First-principles data

r2SCAN run on rhombohedral MoV6 [R-3], ε_biax = -3% in the (0001) plane (remark: doubtful) finished: energy relative to the unstrained cell = 10.19 meV/atom
LDA run on monoclinic IrCdRbBr4Cl2 [C2] finished: energy of formation = -1.11 eV/atom
HSE06 run on orthorhombic Nb3ZrC4 [Pmmm] finished: energy of formation = -0.77 eV/atom
HSE06 run on tetragonal SiS2 [I-42d], (100)-plane biaxial strain: +1.6%, cell clamped out of plane finished: theoretical smallest direct gap = 4.431 eV
PBEsol+SOC run on tetragonal Fe2BaSe4 [I4/m] (remark: not the ground state) finished: net moment = 0.74 μB/atom
PET-OMAD-S (machine-learned potential) run on rhombohedral Ge3Si6C [R3m] (remark: without LO-TO splitting) finished: top optical phonon = 727 cm-1
MACE-MPA-0 (machine-learned potential) run on delafossite ScCuO2 [R-3m], +1.5% biaxial strain in the (11-20) plane finished: lowest optical phonon at the zone centre (negative if imaginary) = 122.0 cm⁻¹
PBEsol run on orthorhombic Pd5Mg [Cmmm], under 1.5 GPa finished: lowest optical phonon at the zone centre (negative if imaginary) = 128.0 cm⁻¹
mTASK run on monoclinic CuF3 [C2/m], ε_biax = -1.6% in the (001) plane finished: largest spin moment on one atom = 1.117 μB
SevenNet-0 (machine-learned potential) run on Sn3NbGa2N2 [P3m1] finished: energy of formation = -0.01 eV/atom
OFR2 run on rhombohedral Ga2CaP2O7 [R32] finished: theoretical band gap = 3.73 eV
r2SCAN run on trigonal Cu2ScLuO4 [P-3m1] finished: lowest optical phonon at the zone centre (negative if imaginary) = 39.45 cm⁻¹, mean electronic relative permittivity = 5.169, long-wavelength refractive index (mean over directions) = 2.273, birefringence (extraordinary less ordinary index) = -0.185
PET-OMat-S (machine-learned potential) run on monoclinic Zn2HgCdSe4 [Cm] finished: shear modulus (Hill average) = 19.58 GPa, Young's modulus (Hill average) = 51.76 GPa, highest zone-centre vibration of the computed cell = 195.2 cm⁻¹, Poisson's ratio (Hill average) = 0.322, longitudinal speed of sound in a polycrystal = 3.560 km/s, transverse speed of sound in a polycrystal = 1.826 km/s
PBEsol run on rhombohedral MgBaTe2 [R-3m] finished: static permittivity = 16.8
r²SCAN+rVV10 run on ilmenite TiNiO3, uniaxial [0001] strain of -0.5% (remark: not the ground state) finished: net moment = 0.40 μB/atom; vs measured: unstrained TiNiO3 (R-3): saturation moment per atom 0.446 μB (in a saturating field, 1.5 K, pulsed-field magnetisation)
HSE06 run on trigonal Ga6N2P3As [P3m1], ε_biax = +1% in the (0001) plane finished: density of states within about 0.4 eV of the Fermi level = 0.033 states/eV per atom, energy relative to the unstrained cell = 2.258 meV/atom, mean in-plane stress, positive in tension = 2.041 GPa
HSE06 run on tetragonal Cu2VNbGe4 [P4mm] (remark: doubtful: it includes the strain energy of another functional's geometry) finished: energy of formation = -0.24 eV/atom
PBEsol run on Pb7S2Se3Te2 [R3m] finished: mean electron mass = 0.42 m_e
PBEsol run on orthorhombic CrP4 [Immm] finished: density = 3.677 g/cm³, mean distance to the nearest neighbour = 2.266 Å, lattice constant a = 3.374 Å, lattice constant b = 4.979 Å, lattice constant c = 9.459 Å, mean distance from the P site to its first shell of neighbours = 2.497 Å
HSE06 run on KTaAs2 [I-42d] finished: theoretical smallest direct gap = 1.170 eV
r2SCAN run on tetragonal AlInCuLiSe4 [I-4] finished: mean electron mass = 0.20 m_e
r2SCAN run on tetragonal Si4C3Ge [I-42m], uniaxial [110] strain of +0.5% finished: theoretical smallest direct gap = 0.370 eV
HISS run on hexagonal Nb4B2SnSb [P-6m2] finished: density of states within about 0.2 eV of the Fermi level = 0.231 states/eV per atom
r2SCAN run on Fe3CuNi2Ge2 [Fmmm] (remark: doubtful) finished: volume = 11.9 Å³/atom
PET-MAD-S 1.6 (machine-learned potential) run on trigonal ZnPb2SSe2 [P3m1] finished: volume = 31.3 Å³/atom
PBEsol run on tetragonal ordered Sc0.8Ga0.2N [I4/m] finished: static permittivity = 64.6
r²SCAN+SOC run on orthorhombic Ti4Cu2SbP5 [Fmm2] (remark: doubtful) finished: energy of mixing from CuTi2Sb3 and CuTi2P3 in the P-4m2 structure = 73.67 meV/atom
r2SCAN run on Cu2O [Pn-3m], +3% uniaxial strain along [110] (remark: without LO-TO splitting) finished: top optical phonon = 651 cm-1; vs measured: unstrained Cu2O (cuprite, Pn-3m): highest zone-centre phonon 605 cm⁻¹ (single crystal, infrared reflectance with Kramers-Kronig transformation)
HSE06 run on monoclinic SnThK2S4 [P2/m] finished: volume = 28.2 Å³/atom
r²SCAN+D3(BJ) run on As2O3 [R3m] finished: theoretical smallest direct gap = 3.535 eV; vs measured: As2O3 (monoclinic, P21/c): band gap 4.0 eV
HSE06 run on rhombohedral Pd3Si2 [R-3m], (0001)-plane biaxial strain: +2.4%, cell clamped out of plane finished: theoretical band gap = 0.00 eV
HSE06 run on Cs2YAgBr6 [Fm-3m] finished: lattice constant a = 11.33 Å, density = 4.303 g/cm³, mean distance to the nearest neighbour = 3.037 Å